Simulation summary

r²SCAN0 gives β-Ga2Se3 (Cc) a lattice constant a of 6.699 Å, a lattice constant b of 11.778 Å, a lattice constant c of 6.662 Å and a cell angle β of 108.56 degrees. In experiments on it, a = 6.66 Å (diffraction structure determination, on the paper's own axes).

r²SCANh predicts that europium indium phosphide (Eu3In2P4) (Pnnm) has a volume of 26 Å³/atom. Experimentally, Eu3In2P4 (Pnnm) has a volume of 25.59 Å³/atom (90 K, diffraction).

DFT-LDA predicts that zircon GdVO4 has a lattice constant a of 7.110 Å and a lattice constant c of 6.236 Å. Experimentally, it has a = 7.218, c = 6.356 Å (zircon, X-ray powder diffraction).

vdW-DF3-opt2 predicts that rutile MgF2 has a lattice constant a of 4.649 Å and a lattice constant c of 3.069 Å. Experimentally, it has a = 4.623, c = 3.052 Å (tetragonal, 298 K).

r²SCAN+U gives barium manganese fluoride (BaMnF4) (Cmc2_1) an elastic constant C33 of 68.7 GPa, an elastic constant C44 of 21.4 GPa and an elastic constant C66 of 23.3 GPa.

revPBE+D3 gives magnesium chromium oxide (MgCr2O4) (Cmcm) an elastic constant C33 of 369 GPa, an elastic constant C44 of 120 GPa and an elastic constant C66 of 125 GPa.

rVV10 predicts that C15 ScAl2 (Fd-3m) has a lattice constant a of 7.563 Å. In the lab, ScAl2 (Fd-3m) shows a = 7.58 Å (powder XRD).

DFT-LDA gives Zr2Co (I4/mcm) a net moment of 0.0 μB/atom.